Calculated properties

Task: estimate the DFT-r2SCAN result for the (10-10) surface of Co5Al (P-62m) (14.9 Å film).
Answer: magnetic moment per atom 1.44 μ_B/atom

Task: estimate the DFT-HSE06 result for hexagonal U3Pd2PtIn3 (P-6, hexagonal).
Answer: magnetic moment per atom 0.78 μ_B/atom

Task: estimate the DFT-PBEsol result for a (100) slab of tetragonal UCuPO (P4/nmm, tetragonal) (3.7 Å slab).
Answer: magnetic moment per atom 0.50 μ_B/atom

Task: estimate the LDA (VWN) result for a (10-10) film of Ti2Sn (about 8 Å thick, with Ga for the outermost Sn).
Answer: magnetic moment per atom 0.00 μ_B/atom

Q: What does rMS-RPBEl give for orthorhombic U2O2Cl5 (Cmmm, orthorhombic)?
A: The magnetic moment per atom is 0.33 μ_B/atom.

Q: What does r²SCAN+SOC give for hexagonal LiPrGe (P-62m, hexagonal)?
A: The magnetic moment per atom is 0.67 μ_B/atom.

Q: What does HSE12s give for a (100) slab of tetragonal Co2WSi2 (I4/mmm, tetragonal) (3.5 Å slab)?
A: The magnetic moment per atom is 0.97 μ_B/atom.

Q: What does DFT-r2SCAN give for a (110) film of TiAu2Al (ca. 9 Å thick, outermost aluminum exchanged for gallium)?
A: The magnetic moment per atom is 0.30 μ_B/atom.

Q: What does DFT-HSE06 give for a (010) slab of monoclinic Cr2Ag2SbS6 (C2/m, monoclinic) (10.7 Å slab)?
A: The magnetic moment per atom is 0.45 μ_B/atom.

Task: estimate the DFT-r2SCAN result for the (100) surface of CaCoMnGe2 (I-4m2) (3.9 Å film).
Answer: magnetic moment per atom 0.94 μ_B/atom

Q: What does MS1 give for rhombohedral YTiO3 (R3c, rhombohedral)?
A: The magnetic moment per atom is 0.20 μ_B/atom.
As measured, YTiO3 (Pnma) has a saturation moment per atom of 0.166 μB (single crystal).

Q: What does HSE03 give for SmRuGe (P4/nmm)?
A: The magnetic moment per atom is 2.00 μ_B/atom.